Computed values

rigid-ion Morse (force field) gives the (110) surface of stishovite (SiO2) (space group P42/mnm) (14.8 Å film) a specific surface energy of 1.89 J m-2. When SiO2 (amorphous) is measured, the mean surface energy is 0.26 J/m² (296 K, total surface energy, anhydrous, heat of solution).
rSCAN predicts that the point defect In_Sn in a sheet of HfSnSe₄ (with 25% indium) has a work function of 6.28 eV.
vdW-DF2 gives rhombohedral VAlO₃ (space group R-3) a net magnetization of 0.40 Bohr magnetons per atom.
r2SCAN predicts that vanadium incorporated on the Mo sublattice in a sheet of molybdenum diselenide (with 8.33% vanadium) has a work function of 5.59 eV.
PET-OMat-S (machine-learned potential) gives Sc2InN3 (space group C2/m) a formation energy of -1.20 eV per atom.
PBEsol gives orthorhombic MgCd₂Te₂S (space group Imm2) (remark: doubtful: it relaxed to a cell whose proportions differ from the given one's by over 8%) a volume per atom of 30.1 Å³/atom.
PBE predicts that the (10-11) surface of CaZn2Sb2 (space group P-3m1) (3.5 Å film) has an average nearest-neighbor distance of 2.787 Å, a distance between the top and bottom atomic planes of the slab of 0.952 Å and a minimum nearest-neighbour distance of 2.681 Å.
r2SCAN gives the point defect Liᵢ⁰ in chalcopyrite magnesium silicon arsenide (32 atoms per supercell, pure elements as reference) (remark: doubtful: it includes the strain energy of another functional's geometry) a defect formation enthalpy ΔHf of 0.54 eV.
PBE+D3(BJ) gives a neutral Sb vacancy in Sb2Te3 (space group R-3m) (35-atom cell) a mean radial displacement of the defect's first coordination shell (positive outward) of -0.073 Å and a displacement d_max of the most displaced host atom of 0.148 Å.
PBEsol gives NaLiY2Se4 (space group C2/m) a directionally averaged hole effective mass (harmonic mean) of 0.423 m_e, a G_VRH of 27.50 GPa, a modulus of elasticity (Hill average) of 68.04 GPa, a Voigt-Reuss-Hill Poisson ratio ν_VRH of 0.237 and a longitudinal wave speed cL in a polycrystal of 4.159 km/s.
r2SCAN predicts that orthorhombic SnSi₉Ge₂ (space group Fmm2) has an empirical-model Hv of 6.978 GPa, a longitudinal wave speed cL in a polycrystal of 6.682 km/s, a polycrystalline transverse sound velocity of 3.836 km/s and an elastic-constant Debye temperature TD of 447.6 K.
rev-vdW-DF2 gives chalcopyrite copper gallium sulfide a volume per atom of 19.1 Å³/atom. In experiments on CuGaS2 (I-42d), the volume is 18.72 Å³/atom (diffraction).
r2SCAN gives tetragonal strontium magnesium tungstate (1 0 0) (slab thickness = 5.6 Å) a specific surface energy of 1.26 J m-2.
PBEsol predicts that trigonal CuZnO₂ (space group P3m1) has a unit cell dimension a of 3.182 Å and a unit cell dimension c of 5.256 Å.
r2SCAN predicts that the point defect Sn_Si⁰ in tetragonal SnSi₂Ge₃ (space group I-4m2) (in-plane strain: +1% biaxial, plane: (001), cell size: 54 atoms, μi = μi(pure element)) has a defect formation enthalpy ΔHf of 0.07 eV.
PBE predicts that the point defect Cd_Ag (next to 1 Ag, 7 Cu and 4 Sn) in monoclinic AuAg₃Cu₈Sn₄ (space group Cm) (1-in-6 replacement) has a substitution energy E_sub of 0.27 eV.
SevenNet-0 (machine-learned potential) predicts that t-hafnium oxide has a volume per atom of 11.3 Å³/atom. As measured, HfO2 (P21/c) has a volume of 11.53 Å³/atom (diffraction).
r2SCAN gives zinc-blende SnGe (remark: doubtful: it includes the strain energy of another functional's geometry) a formation energy of 0.04 eV per atom.
PBE predicts that tetragonal Mo₃MnAl₂ (space group P4mm) (remark: doubtful: it includes the strain energy of another functional's geometry) has a formation energy of -0.12 eV per atom.
MACE-MPA-0 (machine-learned potential) gives Ba3Zr2SnO9 (space group P-3m1) a formation energy of -3.04 eV per atom.
optB86b-vdW gives a 2D sheet of cobalt(II) iodide an electronic DOS in a window of about ±0.4 eV centered on the Fermi energy of 1.177 states/eV per atom, a DOS spin polarization near EF of -41.56 % and a maximum local spin moment of 2.225 Bohr magnetons.
PBE predicts that Sc2Y3AlN6 (space group P2/m) has a unit cell dimension a of 5.732 Å, a lattice parameter b of 3.291 Å and a unit cell dimension c of 8.072 Å.
WC gives the point defect S_Se⁰ in a sheet of HfSSe (36-atom host supercell) an electron affinity of 5.24 eV.
PET-OMAD-S (machine-learned potential) predicts that cubic Ga₄As₃N (space group P-43m) has a G_VRH of 45.58 GPa, a modulus of elasticity (Hill average) of 115.4 GPa and a mixing enthalpy with respect to F-43m GaAs and F-43m GaN of 176.3 meV/atom.